Simulation summary

crystal  space group  system  functional  remark  result  experiment
CdZn2Se3  P63mc  (10-10) surface, 10.6 Å film  MACE-MPA-0+D3(BJ) (machine-learned potential)  -  E_surf 0.43 J m⁻²  -
NaBiS2  R-3m  -  PBE+D3  -  calculated smallest direct gap 1.612 eV  NaBiS2 (alloy, Fm-3m): band gap 1.4 eV (nanostructure, optical absorption)
NbWS3Se  C2/m  freestanding sheet, 1 layer  PBE+D3(BJ)  -  average nearest-neighbour interatomic distance 2.445 Å; height difference Δz between the highest and lowest atoms 3.296 Å; cell length a 3.270 Å; b-axis length 5.670 Å  -
LaAlO3  I4/mcm  -  DFT (PBE)  -  formation energy from the elements -3.28 eV atom⁻¹  La2Al2O6 (R-3c): formation enthalpy -3588 kJ/mol (298 K)
WC-type NbN (11-20) surface  -  8.9 Å film  DFT-LDA  doubtful: it includes the strain energy of another functional's geometry  E_surf 3.35 J m⁻²  -
BaSr2Cl6  P-6  -  PBE+D4  doubtful  mh* (harmonic average over directions) 1.410 mₑ  -
PdNiGeSi (010) surface  Pmc21  17.8 Å film  DFT (r2SCAN)  -  workfunction 4.25 eV  -
Pb4TeS3  Pm-3m  -  PET-OMat-S (machine-learned potential)  doubtful: the cell and its end members may not have kept one structure  mixing enthalpy with respect to Fm-3m PbS and Fm-3m PbTe 65.84 meV atom⁻¹  -
Li3As  Fm-3m  neutral vacant As site, 64-atom cell  DFT (PBE)  doubtful  calculated largest eigenvalue gap in the neighborhood of the Fermi level 0.999 eV  -
MnP-type PdSi  Pnma  (010) surface, 3.5 Å film  DFT (PBEsol)  -  E_surf 1.56 J m⁻²  -
Ta4Fe4BiSb3  P-43m  -  DFT (r2SCAN)  -  effective mass of electrons 0.36 mₑ  -
orthorhombic CrB (001) surface  -  15.9 Å film  DFT (PBEsol)  -  average nearest-neighbour interatomic distance 1.942 Å; distance between the top and bottom atomic planes of the slab 14.47 Å; shortest interatomic distance d_min 1.740 Å  -
ScAlN2  Pna21  neutral vacant N site (site 1 of 2), 32-atom cell  DFT (r2SCAN)  -  mean outward displacement of first-shell atoms from the defect site -0.041 Å; largest host-atom relaxation distance 0.092 Å  -
PbSnO2  P4mm  -  HSE06@PBE  -  calculated electronic band gap 1.23 eV  -
β-SiC  -  -  DFT (PBEsol)  -  frequency of the highest optical mode at Γ in the computed cell 813.9 cm^-1  -
graphite (C)  P63/mmc  neutral vacancy (site 2 of 2), 36-atom cell, from the pure elements  SCC-DFTB+LJ (tight binding)  doubtful: it includes the strain energy of another functional's geometry  formation enthalpy 8.12 eV  -
MgV2O6  C2/m  -  HSEsol  -  calculated smallest direct gap 4.271 eV  -
CdSnO3  C2/m  -  DFT (PBE)  -  polycrystalline shear modulus in the Voigt-Reuss-Hill approximation 48.56 GPa; VRH-averaged elastic modulus E 122.9 GPa; frequency of the highest optical mode at Γ in the computed cell 660.8 cm^-1; Voigt-Reuss-Hill Poisson ratio ν_VRH 0.266; polycrystalline P-wave velocity 4.810 km/s; shear sound speed (polycrystalline) 2.717 km/s  CdSnO3 (perovskite structure, Pnma): longitudinal speed of sound 6.33 km/s (polycrystal), transverse speed of sound 3.38 km/s (polycrystal)
hexagonal GaN (10-10) surface  -  5.6 Å film  DFT-LDA  doubtful: it includes the strain energy of another functional's geometry  E_surf 1.67 J m⁻²  -
In2Al3As3P2  Imm2  -  DFT (PBEsol)  -  effective mass of electrons 0.33 mₑ  -
Co  Fm-3m  -  PET-OMat-S (machine-learned potential)  -  K0 169 GPa  bulk modulus 182 GPa (300 K)
wurtzite ZnS  P63mc  (11-20) surface, 11.3 Å film  PBE+D3(BJ)  -  ionization potential 6.14 eV  ZnS (phase not stated): ionisation energy 7.5 eV (photothreshold)
LaAlGe  I41md  (110) surface, 4.5 Å film  DFT (PBE)  -  workfunction 3.37 eV  -
In4Sb3As  I-42m  -  PET-MAD-S 1.6 (machine-learned potential)  doubtful: the cell and its end members may not have kept one structure  mixing enthalpy with respect to I-4m2 InSb and I-4m2 InAs 2.148 meV atom⁻¹  -
YSc7In4N12  I4mm  -  MACE-MPA-0+D3(BJ) (machine-learned potential)  -  volume per atom 12.0 Å^3/atom  -
Ta2N  P-31m  -  r2SCAN+rVV10  -  calculated electronic band gap 0.00 eV  Ta2N (phase not stated): band gap 0 eV (metallic, no gap)
B2 ScCu  Pm-3m  -  PET-OMAD-S (machine-learned potential)  -  polycrystalline shear modulus in the Voigt-Reuss-Hill approximation 40.73 GPa; VRH-averaged elastic modulus E 106.2 GPa; second-order elastic constant C11 126.0 GPa; second-order elastic constant C12 72.51 GPa; second-order elastic constant C44 53.98 GPa; Voigt-Reuss-Hill Poisson ratio ν_VRH 0.304  -
RuCuAl4  R-3m  -  PET-OMat-S (machine-learned potential)  -  second-order elastic constant C44 27.71 GPa  -
Mo2S3Se  Cm  sheet, 2 layers  rev-vdW-DF2  -  effective mass of electrons 0.56 mₑ  -
ZrGeTe4 (110) surface  Cmc21  7.7 Å film  HSE06@PBE  -  calculated electronic band gap 1.18 eV  bulk ZrGeTe4 (Cmc21): band gap 0.5 eV (photoresponse onset)
InGaAlAs3 (11-20) surface  P3m1  8.2 Å film  DFT (PBE)  doubtful: it includes the strain energy of another functional's geometry  E_surf 0.54 J m⁻²  -
MgLiBi  F-43m  -  DFT (PBE)  -  average Fermi velocity 6.427 10⁵ m/s  -